Task: estimate the RS-DDH result for Mg3TeSe2 (Immm) (+1% biaxial strain in the (010) plane).
Answer: calculated smallest valence-to-conduction band gap at the same k-point 1.575 eV

Task: estimate the SCAN0 result for BiAlPb₂O₆ (Fm3̄m).
Answer: calculated smallest valence-to-conduction band gap at the same k-point 2.840 eV

Task: estimate the evGW0@r²SCAN result for mercuric chloride (P3̄m1).
Answer: calculated smallest valence-to-conduction band gap at the same k-point 4.141 eV
When HgCl2 (Pnma) is measured, the band gap is 4.4 eV.

Q: What does HSE12s give for CH₂N₄ (P1)?
A: The calculated smallest valence-to-conduction band gap at the same k-point is 7.008 eV and the reciprocal of the direction-averaged inverse hole effective mass is 3.388 mₑ.

Task: estimate the LDA result for AuRbSe (Cmcm) (+2% biaxial strain in the (001) plane, other dimensions held).
Answer: calculated smallest valence-to-conduction band gap at the same k-point 1.808 eV

Task: estimate the HSE06 result for lead borophosphate (P3₁21) (at 6 GPa).
Answer: calculated smallest valence-to-conduction band gap at the same k-point 6.319 eV

Task: estimate the HSE06+D3(BJ) result for orpiment (As2S3) (P21/c).
Answer: calculated smallest valence-to-conduction band gap at the same k-point 3.008 eV
As measured, As2S3 (phase not stated) has a smallest direct gap of 2.9 eV (single crystal, 10 K, strong direct-transition edge, optical absorption).

Task: estimate the MVS result for rhombohedral calcium uranate.
Answer: calculated smallest valence-to-conduction band gap at the same k-point 2.884 eV

Q: What does HSE06 give for CoTiP (F4̄3m)?
A: The calculated smallest valence-to-conduction band gap at the same k-point is 3.127 eV.

Q: What does HSE06 give for Sc2TaNbO8 (Pnc2) (+2.4% biaxial strain in the (001) plane)?
A: The calculated smallest valence-to-conduction band gap at the same k-point is 4.417 eV.

Task: estimate the HSE06 result for Pb₄SnS₂Te₃ (I4mm) (+0.8% biaxial strain in the (001) plane).
Answer: calculated smallest valence-to-conduction band gap at the same k-point 0.391 eV, strain energy Es 1.368 meV atom⁻¹ and average of the two in-plane principal stresses (tension taken as positive) 0.917 GPa

Task: estimate the r²SCANh result for AgCa₂LiCl₆ (R3).
Answer: calculated smallest valence-to-conduction band gap at the same k-point 5.117 eV

Task: estimate the LDA result for zirconium titanate (C2/m).
Answer: calculated smallest valence-to-conduction band gap at the same k-point 3.021 eV
In experiments on ZrTiO4 (alloy, Pbcn), the band gap is 3.65 eV (diffuse reflectance at room temperature).

Task: estimate the LDA result for SbGa3Se4Te2 (Cm).
Answer: calculated smallest valence-to-conduction band gap at the same k-point 0.910 eV

Q: What does LDA give for C₁₆H₂₂O₈ (P1̄)?
A: The calculated smallest valence-to-conduction band gap at the same k-point is 2.640 eV.

Task: estimate the GLLB-SC result for davemaoite (calcium metasilicate) (Pm3̄m) (at 9 GPa).
Answer: calculated smallest valence-to-conduction band gap at the same k-point 8.865 eV